Simulation summary

HSE06+D3 gives hexagonal Cu₂S (space group P6₃/mmc) a calculated E_gap of 0.00 eV. In experiments on it, the band gap is 1.2 eV (hexagonal, p-type).
HSE06 predicts that tetragonal Pb₂HfO₄ (space group P4₂/mbc) has a calculated E_gap of 3.33 eV.
HSE06 gives hexagonal GaTaW₁₁Se₆S₁₈ (space group P6₃/mcm) a calculated E_gap of 1.73 eV.
HSE06 predicts that CsBaVO4 (space group Pnma) has a calculated E_gap of 5.65 eV.
HSE06 gives monoclinic AgAlF₆ (space group C2/m) a calculated E_gap of 3.55 eV.
HSE06 gives trigonal Zr₆Sn₁₆TaMoO₄₈ (space group P3̄1m) a calculated E_gap of 2.20 eV.
HSE06 predicts that α-LiGaO₂ (space group R3̄m) has a calculated E_gap of 6.00 eV. In the lab, LiGaO2 (orthorhombic, Pna21) shows a band gap of 5.6 eV.
HSE06 predicts that tetragonal LiCuMgSiSe₄ (space group I4̄) has a calculated E_gap of 2.69 eV.
HSE06 gives tetragonal NaLa₄GaS₈ (space group I4̄) a calculated E_gap of 1.67 eV.
HSE06 predicts that orthorhombic SiP2 (space group Pnma) has a calculated E_gap of 2.15 eV. As measured, it has an optical gap of 2.06 eV (5.5 K, A-exciton photoluminescence).
HSE06 predicts that Ra2Ba2O(O2)3 (space group P2/m) has a calculated E_gap of 3.70 eV.
r2SCAN+rVV10 predicts that trigonal LiBi₄S₇ (space group P3̄m1) has a calculated E_gap of 0.00 eV.
r2SCAN gives TiNb3O4 (space group P-3m1) a calculated E_gap of 0.00 eV.
HSE06 predicts that monoclinic SnSi₂O₆ (space group C2/c) has a calculated E_gap of 5.24 eV.
r2SCAN gives Cu3Fe3Ga2Te8 (space group P-4) a calculated E_gap of 0.00 eV.
HSE06 predicts that monoclinic HgZn₃₇MnPtTe₄₀ (space group Pm) has a calculated E_gap of 0.00 eV.
HSE06 gives monoclinic BiGaO₄ (space group P2/c) a calculated E_gap of 1.11 eV.
HSE06 gives SnSiSe4 (space group I-4) a calculated E_gap of 2.43 eV.
r2SCAN gives trigonal TaNbInC (space group P3̄m1) a calculated E_gap of 0.00 eV.
HSE06 predicts that orthorhombic Li₂Sn₃O₇ (space group Pnma) has a calculated E_gap of 3.79 eV.
DD-RSH-CAM with spin-orbit coupling predicts that rhombohedral TiSn₄Ge₃O₁₂ (space group R3̄) has a calculated E_gap of 3.82 eV.
r2SCAN+rVV10 gives Na2Sr3NdCuZn4Si5 (space group R3m) (remark: 4f levels left out) a calculated E_gap of 0.00 eV.
HSE06 predicts that orthorhombic TbMgAlTe₄ (space group Pnma) (remark: 4f levels left out) has a calculated E_gap of 1.85 eV.
TASK gives rhombohedral NdBN₂ (space group R3̄c) (remark: 4f levels left out) a calculated E_gap of 3.19 eV.
HSE06 predicts that orthorhombic MgPH (space group Pnma) has a calculated E_gap of 3.14 eV.
HSE06 gives trigonal HgTiTeO₆ (space group P312) a calculated E_gap of 2.74 eV.
DD-r2SCANH with spin-orbit coupling predicts that CaLu2ZrSeS5 (space group P1) has a calculated E_gap of 2.62 eV.
r2SCAN gives triclinic CaN₉ (space group P1̄) a calculated E_gap of 0.00 eV.
DD-r2SCANH with spin-orbit coupling predicts that tetragonal Al₂Ge₂TeO₁₀ (space group P4₂/mnm) has a calculated E_gap of 5.13 eV.
HSE06 gives AgBO2 (space group Cc) a calculated E_gap of 2.80 eV.
DD-RSH-CAM with spin-orbit coupling gives cubic ordered Mg₀.₂₅Zn₀.₇₅Se (space group P4̄3m) a calculated E_gap of 3.26 eV.
r2SCANh predicts that Hg4SeS3 (space group Pmn21) has a calculated E_gap of 0.24 eV.